Calculated properties

* A15 Nb₃Ge (Pm-3n), Ir-on-Ge substitution, x_Ir = 25%: PBEsol+DMFT maximum dynamically screened moment of a d shell in the paramagnetic state 0.126 Bohr magnetons, largest instantaneous d-electron local moment 1.731 Bohr magnetons
* PdGaO₂ (R-3m), (11-20) surface plane, 5.9 Å thin film: SevenNet-0 (machine-learned potential) γ_surf 0.78 J m⁻²
* HgZnS2 (R3m), neutral Hg-on-Zn antisite, 28-atom cell, from the pure elements: SevenNet-0 (machine-learned potential) E_f 1.25 eV
* BaAg2SiSTe3 (P1): mBEEF formation energy -0.74 eV/atom
* Si₄C₃Sn (R3m): GGA-PBEsol formation energy 0.33 eV/atom
* MoCr₄Ir (F-43m): SCAN density of states within about 0.4 eV of the Fermi energy 0.919 states/eV per atom
* Pb₈Sn₂SeS₅Te₄ (Amm2): GGA-PBEsol cell volume per atom 28.9 A^3/atom
* Ra₂LuMoO₆ (Fm-3m), (110) surface plane, 11.8 Å thin film: GGA-PBEsol calculated E_gap 0.00 eV
* NaSr₄B₃N₆ (Im-3m): GGA-PBEsol formation energy -1.11 eV/atom
* K2HOBr (P21/m), (100) surface, 12.6 Å film: PBE0@PBE calculated E_gap 5.67 eV
* TlHfS₂F (P2₁/m), (100) surface plane, 15.0 Å thin film: HISS+SOC ionization energy 6.95 eV
* Hf₂Ni₃Cu₄ (C2/m), Mn-on-Hf substitution, 1/8 substitution: r²SCAN density of states within about 0.4 eV of the Fermi energy 0.515 states/eV per atom, spin polarisation in the vicinity of the Fermi level 0.34 %, total magnetic moment per cell 4.288 Bohr magnetons, largest single-site spin moment (m_max) 4.165 Bohr magnetons
* Y₃Sc₂ (C2/c): GGA-PBEsol density of states within about 0.2 eV of the Fermi energy 1.772 states/eV per atom, Voigt–Reuss–Hill shear modulus 28.29 GPa, Young's modulus (Voigt–Reuss–Hill average) 70.74 GPa, ν (Hill average) 0.251, longitudinal sound velocity v_l (polycrystalline) 4.488 km s⁻¹, transverse acoustic velocity v_T in polycrystalline form 2.589 km s⁻¹
* MgAuP (P3m1): GGA-PBEsol formation energy -0.37 eV/atom
* ThSi₂ (P6/mmm): r²SCAN+SOC cell volume per atom 20.4 A^3/atom [observed: volume = 19.35 Å³/atom (diffraction)]
* CdZn₃S₂Se₂ (Amm2), As-on-S substitution (next to 2 Cd and 2 Zn), x_As = 25%: LDA (remark: doubtful) total magnetic moment per cell 0.000 Bohr magnetons, largest single-site spin moment (m_max) 0.000 Bohr magnetons
* V2WMo2 (R-3m), (0001) surface, 17.7 Å film: r²SCAN+SOC workfunction 3.91 eV
* Ti4CuAl5 (P3m1): r²SCAN density of states within about 0.4 eV of the Fermi energy 0.686 states/eV per atom
* WC-type NbN, Zn-on-Nb substitution, x_Zn = 25%: HSE density of states within about 0.4 eV of the Fermi energy 0.321 states/eV per atom
* Ru₅Pt₃ (Cmm2), neutral Pt-on-Ru antisite (next to 5 Pt and 7 Ru), supercell of 32 atoms, under ruthenium-rich conditions: r²SCAN E_f -0.26 eV
* TcP₃ (Pnma), (010) surface plane, 4.6 Å thin film: GGA-PBEsol calculated E_gap 0.00 eV
* SnPtS₂Se₂ (C2/m): rev-vdW-DF2 formation energy -0.44 eV/atom
* CrAl₇ (Fm-3m), neutral Cr-site vacancy, supercell of 32 atoms, under aluminum-rich conditions: MACE-MPA-0 (machine-learned potential) E_f 0.45 eV
* YbAl₂Si₂ (P-3m1), (11-20) surface plane, 12.4 Å thin film: GGA-PBEsol (remark: doubtful) density of states within about 0.2 eV of the Fermi energy 1.176 states/eV per atom